DFT results

Task: estimate the HSE06 hybrid DFT result for hexagonal Er3NiGaS7 (P6_3) (remark: 4f levels left out).
Answer: calculated min. direct gap 2.88 eV

Task: estimate the r2SCAN meta-GGA result for orthorhombic Sr2Pt2Cd (1 0 1) (Immm).
Answer: γ_surf 0.80 J/m^2

Task: estimate the GGA-PBEsol result for zvyagintsevite (Pd3Pb).
Answer: net spin moment 0.00 μ_B/atom

Q: What does HSE06 hybrid DFT give for wurtzite cadmium(II) selenide (P6_3mc)?
A: The calculated bandgap is 1.53 eV.
Experimentally, it has a band gap of 1.7 eV (hexagonal).

Q: What does r2SCAN meta-GGA give for monoclinic Mn5Ga (0 1 0) (C2/m)?
A: The work function φ is 4.31 eV.

Q: What does HSE06+D3 give for rhombohedral KLaTe2 (R-3m)?
A: The mean atomic volume is 36.4 Å^3/atom.
When KLaTe2 (R-3m) is measured, the volume is 38.36 Å³/atom (diffraction).

Task: estimate the r2SCAN meta-GGA result for NdNiGa2 (Cmmm).
Answer: E_form -0.69 eV per atom

Task: estimate the HSE06 hybrid DFT result for rhombohedral ordered Sb2Te1.5Se1.5 (R3m).
Answer: calculated bandgap 0.25 eV
In experiments on Sb2Te1.5Se1.5 (alloy), the optical gap is 0.09 eV (optical properties).

Task: estimate the r2SCAN meta-GGA result for orthorhombic Sn11MoO24 (Pmmm).
Answer: density ρ 6.84 g/cm3, ΔE vs. competing phases 17 meV atom⁻¹ and cohesive energy 4.92 eV per atom

Task: estimate the r2SCAN+rVV10 result for hexagonal Dy10Sn3Sb3 (P-62m).
Answer: E_form -1.00 eV per atom

Task: estimate the r2SCAN meta-GGA result for monoclinic Ti2V3C4 (C2/m).
Answer: incompressibility 235 GPa

Q: What does r2SCAN meta-GGA give for triclinic Ag24Mg7CrF48 (P-1)?
A: The mean atomic volume is 13.2 Å^3/atom.

Q: What does r2SCAN meta-GGA give for monoclinic Sr4Co3O10 (P2_1/c)?
A: The modulus of rigidity is 59 GPa and the tensile modulus is 151 GPa.

Q: What does DD-RSH-CAM, as a correction to r2SCAN+rVV10 give for monoclinic Bi2In4S9 (1 0 1) (P2_1/m)?
A: The E_vac − E_VBM (DD-RSH-CAM) is 5.70 eV and the electron affinity χ calculated with DD-RSH-CAM is 3.04 eV.

Task: estimate the r2SCAN meta-GGA result for the (1 0 0) surface of tetragonal aluminium antimonate (AlSbO4) (I4_1md).
Answer: ionization potential (IP) 7.95 eV

Q: What does r2SCAN meta-GGA give for hexagonal Ti3GeN2 (10-11) (P6_3/mmc)?
A: The γ_surf is 1.74 J/m^2.